First-principles data

## InTaS₂ (P-6m2, hexagonal)
r²SCAN+rVV10 results
volume: 19.9 Å³ per atom

## MgGa₂GeN₄ (I-42m, tetragonal)
r²SCAN results
volume: 11.6 Å³ per atom

## HgC₂S₂O₆F₆ (R-3, rhombohedral)
HSE06+D3 results
volume: 14.4 Å³ per atom

## zinc-blende Sn₀.₅Ge₀.₅
r²SCAN results
volume: 28.8 Å³ per atom

## TlCuHfSe3 (Cmcm)
r²SCANh results
volume: 23.9 Å³ per atom

## Cs₄KLiGa₂F₁₂ (R-3m, rhombohedral)
r²SCAN+rVV10 results
volume: 17.1 Å³ per atom

## Bi₃Te (Pmm2, orthorhombic)
r²SCAN+rVV10 results
volume: 33.7 Å³ per atom

## Pb2Bi2Se5 (P-3m1)
vdW-DF-cx results
volume: 28.5 Å³ per atom

## TlSc₄S₃ (P6₃/mmc, hexagonal)
r²SCAN results
volume: 19.4 Å³ per atom

## Mg₄TiN₄ (P-1, triclinic)
r²SCAN results
volume: 11.9 Å³ per atom

## SrZnO₂ (strontium zincate) (P3₁21, trigonal)
r²SCAN results
volume: 15.2 Å³ per atom
observed: SrZnO2 (Pnma): volume = 13.90 Å³/atom (diffraction)

## Ce₂Ni₅C₃ (P4/mbm, tetragonal)
r²SCAN results
volume: 13.4 Å³ per atom

## 2H-AgInO2 (P63/mmc)
r²SCAN results
volume: 14.8 Å³ per atom
observed: AgInO2 (R-3m): volume = 14.63 Å³/atom (diffraction)

## Hf₃ZrN (Pmn2₁, orthorhombic)
r²SCAN results
volume: 18.7 Å³ per atom

## MnGa₄ (Im-3m, cubic)
r²SCAN results
volume: 17.3 Å³ per atom

## Ta4NiGa (P4/mcc)
r²SCAN results
volume: 16.2 Å³ per atom